Calculated properties

Task: estimate the GGA-PBEsol result for FeCoB (Ima2).
Answer: a-axis lattice constant 4.149 Å, cell parameter along the b axis 4.975 Å, cell parameter along the c axis 4.968 Å, ρ 8.134 g cm⁻³, average nearest-neighbor distance 2.104 Å and min. Fe–1NN distance 2.128 Å

Task: estimate the optB88-vdW result for BN (P-6m2).
Answer: lowest optical phonon frequency at Γ (imaginary shown as negative) 51.83 cm⁻¹

Q: What does GGA-PBEsol give for Ge5Sn (P3m1)?
A: The average volume per atom is 24.8 Å³ per atom.

Task: estimate the DFT-LDA result for 4H-zinc(II) sulfide.
Answer: lowest optical phonon frequency at Γ (imaginary shown as negative) 53.37 cm⁻¹

Task: estimate the DFT-LDA result for TaMoSe2Te2 (P-6m2) (remark: doubtful: it includes the strain energy of another functional's geometry).
Answer: formation enthalpy -0.44 eV/atom

Q: What does GGA-PBEsol give for Sc3CoC4 (Immm)?
A: The density of states N(E) averaged over approximately EF ± 0.2 eV is 0.378 states/eV per atom.

Task: estimate the PET-MAD-S 1.6 (machine-learned potential) result for Ge2N2O (Imm2) (ε_[010] = -3%, uniaxial).
Answer: average volume per atom 13.5 Å³ per atom
In experiments on unstrained Ge2N2O (Cmc21), the volume is 13.68 Å³/atom (diffraction).

Q: What does GGA-PBE give for TiSnN2 (R-3m) (P = 7.5 GPa)?
A: The computed band gap Eg is 0.00 eV.

Task: estimate the PET-MAD-S 1.6 (machine-learned potential) result for Ba2TiMoO6 (P4/mmm) (under uniaxial strain of -3.6% in the [110] direction, other dimensions fixed).
Answer: strain energy 17.83 meV per atom and axial stress under uniaxial loading (tensile positive) -12.73 GPa

Q: What does GGA-PBE give for Li2AgSb (Cmcm)?
A: The lowest optical phonon frequency at Γ (imaginary shown as negative) is 29.24 cm⁻¹.

Task: estimate the rSCAN result for Nb2VN3 (P-6m2).
Answer: density of states N(E) averaged over approximately EF ± 0.4 eV 0.165 states/eV per atom

Task: estimate the GGA-PBE result for rutile ferrous fluoride (sheared by +3.38% between the [110] and [001] axes).
Answer: lowest optical phonon frequency at Γ (imaginary shown as negative) 81.42 cm⁻¹